Computed values

## B1 PbTe
DFT-LDA results
atomic volume: 32.1 Å^3/atom
experiment: volume 33.61 Å³/atom (298 K, diffraction)

## Sn2GeSi3N8 (Pm), -2.4% uniaxial strain along [001]
DFT (PBE) results
atomic volume: 12.8 Å^3/atom

## Ca2SeTe (R-3m)
PET-OMAD-S (machine-learned potential) results
atomic volume: 28.1 Å^3/atom

## Rb3Cl2Br (P-6m2)
PET-MAD-S 1.6 (machine-learned potential) results
atomic volume: 37.7 Å^3/atom